{"compound": "Pt2CuTi2", "space_group": "Fmm2", "method": "EAM (force field)", "volume [Å³/atom]": 15.0}
{"compound": "ZnPt2RhSc4", "space_group": "R-3m", "method": "r2SCAN meta-GGA", "volume [Å³/atom]": 17.5}
{"compound": "RhBiBr6", "space_group": "C2", "method": "DFT-LDA", "volume [Å³/atom]": 28.6}
{"compound": "Al2PrSi2", "space_group": "P-3m1", "method": "GGA-PBEsol", "volume [Å³/atom]": 20.3}
{"compound": "Au2NiMg4", "space_group": "R-3m", "method": "PET-OMat-S (machine-learned potential)", "volume [Å³/atom]": 18.4}
{"compound": "Mo5TiN6", "space_group": "I4/mmm", "method": "r2SCAN meta-GGA", "volume [Å³/atom]": 11.5}
{"compound": "PbSb2O6-type MnSb2O6", "method": "r2SCAN meta-GGA", "volume [Å³/atom]": 12.1, "lab value": "volume = 12.16 Å³/atom (298 K, diffraction)"}
{"compound": "Ti6SnGePt", "space_group": "P-6", "method": "GGA-PBEsol", "volume [Å³/atom]": 16.9}
{"compound": "Bi2ScO4I", "space_group": "P4/mmm", "method": "r2SCAN meta-GGA", "volume [Å³/atom]": 17.6}
{"compound": "Ni3RuGe2", "space_group": "Pmc21", "method": "PET-OMat-S (machine-learned potential)", "volume [Å³/atom]": 12.6}
{"compound": "SnAg4Sb", "space_group": "P4/mmm", "method": "r2SCAN meta-GGA", "volume [Å³/atom]": 20.4}
{"compound": "Ca5RhPd4", "space_group": "P4/mmm", "method": "r2SCAN meta-GGA", "volume [Å³/atom]": 21.0}